First-principles data

r2SCAN gives Mn22SnB6 [No. 225] a bulk modulus B0 of 111 GPa.
r²SCAN+rVV10 gives ErCoO3 [Pnma] a volume per atom of 10 Å3/atom. Measurements on it find a volume of 10.20 Å³/atom (diffraction).
r2SCAN gives the (110) facet of TaMnAl [No. 74] a surface energy per unit area of 2.6 J/m^2.
r2SCAN gives NbPtGe [No. 62] a formation energy from the elements of -0.6 eV per atom.
r²SCAN+U predicts that YTiO3 [No. 9] has a net magnetization of 0.0 Bohr magnetons per atom. Experimentally, YTiO3 (orthorhombic GdFeO3-type perovskite, Pnma) has a saturation moment per atom of 0.168 μB (single crystal, 5 K, SQUID magnetometry).
r2SCAN gives Nb3MnC [P4/nmm] a calculated density of 7.83 g/cm3, a formation energy with respect to competing phases of 142 meV/atom, a cohesive energy of the solid of 6.25 eV per atom and a density of states at the Fermi level of 0.68 per eV per atom.
r2SCAN predicts that AuGeNbO5 [No. 147] has a calculated lowest direct bandgap of 0.54 eV.
r2SCAN predicts that GeN [P-1] has a volume per atom of 14 Å3/atom.
r2SCAN gives CuCr5S8 [No. 119] a volume per atom of 18 Å3/atom.
r²SCAN+U predicts that ScCrF5 [No. 14] has a formation energy from the elements of -3.6 eV per atom.
r²SCAN+rVV10 predicts that HgGeMoBr6 [No. 12] has a calculated density of 5.40 g/cm3, a formation energy with respect to competing phases of 32 meV/atom and a cohesive energy of the solid of 2.81 eV per atom.
r2SCAN gives GaHf3N5 [Pm] a formation energy from the elements of -1.6 eV per atom.
r2SCAN predicts that CuMgGe3N5 [Cc] has a formation energy from the elements of -0.3 eV per atom.
r2SCAN predicts that BaCoRuO5 [No. 131] has a G of 39 GPa and a Young's modulus E of 104 GPa.
r2SCAN predicts that Cs2HgPb [I-42d] has a formation energy from the elements of -0.3 eV per atom.
r²SCAN+U predicts that FeMoO3 [No. 12] has a net magnetization of 0.4 Bohr magnetons per atom.
r²SCAN+rVV10 predicts that Ga3P4 [P63/mmc] has a net magnetization of 0.0 Bohr magnetons per atom.
r2SCAN gives the (201) facet of Ti2Pd2In [No. 127] an electron work function of 4.1 eV.
r²SCAN+U gives Li2Mg2NiMnMo2O8 [C222] a net magnetization of 0.0 Bohr magnetons per atom.
PBEsol gives Cr2Cd2C [P-3m1] a bulk modulus B0 of 134 GPa.
r2SCAN gives RbTiTe2 [No. 12] a formation energy from the elements of -1.1 eV per atom.
SCAN predicts that Ag2NbSbO6 [C2/m] has a calculated density of 6.19 g/cm3.
r2SCAN gives Cu3ZnO4 [P-1] a net magnetization of 0.0 Bohr magnetons per atom.
r2SCAN gives Ag2MgHfO4 [No. 60] a formation energy from the elements of -2.2 eV per atom.
a test of r²SCAN+U's magnetic order (no splitting calculated) gives Li3Cr4O8 [No. 1] (remark: not an altermagnet) a mean AM spin splitting at the HSE06 level of 0.000 eV.
r²SCAN+U gives AcTiO3 [No. 62] a G of 64 GPa and a Young's modulus E of 170 GPa.
PET-OMat, harmonic, on a structure that the potential relaxed and DFT didn't gives BiNi2TiO6 [R3] a wavenumber of the lowest-lying q = 0 optical phonon computed with an ML potential (negative for an unstable mode) of 78 cm^-1, a highest zone-centre mode wavenumber from an ML force field neglecting LO/TO splitting of 708 cm^-1, a minimum phonon frequency over cell-doubling q-points with a machine-learned interatomic potential (negative values denote imaginary frequencies) of 45 cm^-1, an imaginary soft-mode frequency from an ML potential (most negative value, 0 if none) of 0 cm^-1, a phonon ω_max (MLIP) of 715 cm^-1 and an average vibrational frequency calculated with a machine-learned force field of 327 cm^-1.
r2SCAN predicts that BaSiH6 [R-3m] has a H2 removal energy averaged over the entire H2 content of 0.50 eV per molecule and a theoretical gravimetric H2 release capacity of 3.53 %.
r²SCAN+U gives Cr2VO5 [C2/c] a calculated bandgap of 0.2 eV.
r²SCAN0 gives BPO4 [Pc] a volume per atom of 10 Å3/atom. In the lab, BPO4 (P3121) shows a volume of 9.48 Å³/atom (diffraction).
r2SCAN predicts that La2MnIrN4 [No. 152] has a maximum atomic magnetic moment μ_max of 2.06 Bohr magnetons, a net magnetization of 0.20 T, a Fermi-level spin polarization magnitude of 83 % and an E(lowest non-FM order) − E(FM) of 83 meV per magnetic atom.
r²SCAN+rVV10 gives NaInSe2 [R-3m] a calculated density of 5.19 g/cm3, a formation energy with respect to competing phases of -63 meV/atom and a cohesive energy of the solid of 3.31 eV per atom.